DFT results

## TaNbCN (space group R3m), Ti substitutional on Nb (Ti_Nb), 1 in 7
DFT-PBE results
lattice parameter a: 3.146 angstrom
c: 15.46 angstrom
mean distance between the dopant and its 6 nearest neighbours: 2.214 angstrom
lattice volume change on a per-atom basis: -0.813 %

## Mg₃ICl₅ (space group P31m), 2D form, 1 layer
HSE06@PBE results
VBM depth below vacuum: 7.92 eV

## RhAuPb4 (space group I422), (100) surface, 7.0 Å film
PET-OMat-S (machine-learned potential) results
surface energy per unit area: 0.33 J m⁻²

## PbGeSSe (space group Pmn2₁), (1 0 0) face, 10.2 Å film
DFT (LDA) results
remark: doubtful: it includes the strain energy of another functional's geometry
surface energy per unit area: 0.49 J m⁻²

## HfGe2SiO8 (space group P2/m)
MACE-MPA-0 (machine-learned potential) results
volume per atom: 10.0 Å³ per atom

## CrSBr, 2D form
HSE03 results
VBM depth below vacuum: 6.87 eV

## ilmenite-type LiNbO₃, (101̄1) face, 13.0 Å film
DFT-PBE results
mean nearest-neighbor separation: 1.904 angstrom
slab thickness between the outermost nuclei: 12.33 angstrom
minimum atomic pair distance r_min: 1.769 angstrom

## Pt2SSe2Te (space group Pm)
r2SCAN+rVV10 results
mean density of states in a window of roughly ±0.4 eV centred on EF: 0.241 states/eV per atom

## trirutile MgTa₂O₆, (0 0 1) face, 13.9 Å film
DFT-PBE results
calculated band gap: 2.75 eV
experimental value: MgTa2O6 (P42/mnm): optical gap 4.28 eV (at an unstated temperature, from the absorption edge in transmission, on a single crystal)

## ZrSe₂ (space group P2₁/c), (1 0 0) face, 12.8 Å film
DFT (LDA) results
calculated band gap: 0.29 eV
experimental value: bulk ZrSe2 (1T, P-3m1): band gap 1.1 eV

## cubic NbC, neutral Nb vacancy (V_Nb), 54-atom cell
optB88-vdW results
mean density of states in a window of roughly ±0.4 eV centred on EF: 0.336 states/eV per atom

## RbAgHfTe₃ (space group P2₁/m), (0 1 0) face, 8.3 Å film
HSE06@PBE results
calculated band gap: 1.92 eV

## SnGeO₄ (space group Cmmm), neutral Ge-on-Sn antisite (Ge_Sn), 24-atom cell, from the pure elements
PBE+D3(BJ) results
remark: doubtful: it includes the strain energy of another functional's geometry
formation energy: 0.04 eV

## 3C-Ag, substitutional Au (Au_Ag), 1 in 27
DFT-PBEsol results
remark: doubtful: the cell may not be fully relaxed
lattice parameter a: 4.053 angstrom
mean distance between the dopant and its 12 nearest neighbours: 2.869 angstrom
lattice volume change on a per-atom basis: 0.128 %

## ScBiO₂Se (space group Cmcm)
DFT-HSE06 results
remark: doubtful: it includes the strain energy of another functional's geometry
enthalpy of mixing ΔH_mix from the I4/mmm end members Bi₂O₂Se and Sc₂O₂Se: 40.78 meV per atom

## Al₃AsSb₂ (space group P3m1)
DFT-PBEsol results
lattice parameter a: 4.248 angstrom
c: 10.42 angstrom
density: 4.073 g/cc
mean nearest-neighbor separation: 2.564 angstrom
minimum atomic pair distance r_min: 2.468 angstrom

## Mo4S5Se3 (space group P3m1), Fe substituting for Mo (site 3 of 4), 1 in 12
PBE+D3(BJ) results
energy of substitution: 2.91 eV

## K₄HfCS₆ (space group Imm2), (0 1 0) face, 17.0 Å film
optB86b-vdW results
conduction band minimum below the vacuum level: 2.97 eV

## NbSnS₄ (space group P2/m)
PBE+D3(BJ) results
formation energy per atom: -0.76 eV atom⁻¹

## Sn₃GeSSe₇ (space group Pm)
DFT (LDA) results
remark: doubtful: it includes the strain energy of another functional's geometry
formation energy per atom: -0.33 eV atom⁻¹

## beta-Sn-type InSb, under -1% of biaxial strain in the (001) plane
PBEsol+D3(BJ) results
mean density of states in a window of roughly ±0.4 eV centred on EF: 0.396 states/eV per atom

## KNaInAl (space group I4̄m2)
DFT-PBE results
mean density of states in a window of roughly ±0.4 eV centred on EF: 0.200 states/eV per atom

## WMoO6 (space group Pmn21), sheet, 3 layers
r2SCAN0 results
calculated band gap: 3.36 eV

## Ta₂MoCo (space group Fm3̄m), (1 1 0) face, 8.8 Å film
DFT-PBE results
net magnetization: 0.10 μB per atom

## AgSb₂AlTe₅ (space group P3m1), Zn substitutional on Al (Zn_Al), 1 in 4
r2SCAN+rVV10 results
energy of substitution: 0.14 eV

## GaAl₂P₃ (space group Imm2), (0 1 0) face, 5.8 Å film
DFT-r2SCAN results
remark: doubtful: it includes the strain energy of another functional's geometry
surface energy per unit area: 1.12 J m⁻²

## HgZnSe₂ (space group P6₃mc), (101̄0) face, 10.8 Å film
DFT-PBEsol results
conduction band minimum below the vacuum level: 4.78 eV

## In₂SeS (space group R3m), 2D form, 2 layers
PBE+D3(BJ) results
mean nearest-neighbor separation: 2.593 angstrom
z_max − z_min of the atomic positions: 13.46 angstrom
mean interlayer spacing ⟨d⟩: 8.187 angstrom

## Ru₃Ag (space group P4/mmm), (1 1 0) face, 7.6 Å film
DFT-PBEsol results
remark: doubtful
mean density of states in a window of roughly ±0.2 eV centred on EF: 1.066 states/eV per atom

## GeSi₂N₄ (space group P2₁/m)
PET-MAD-S 1.6 (machine-learned potential) results
formation energy per atom: -0.93 eV atom⁻¹

## MgZnHfSnO₆ (space group R3)
SevenNet-0 (machine-learned potential) results
volume per atom: 11.7 Å³ per atom

## WMo₃S₈ (space group Pmm2), Bi substitutional on Mo (Bi_Mo) (site 2 of 3), 1 in 6
PBE+D3(BJ) results
energy of substitution: 6.31 eV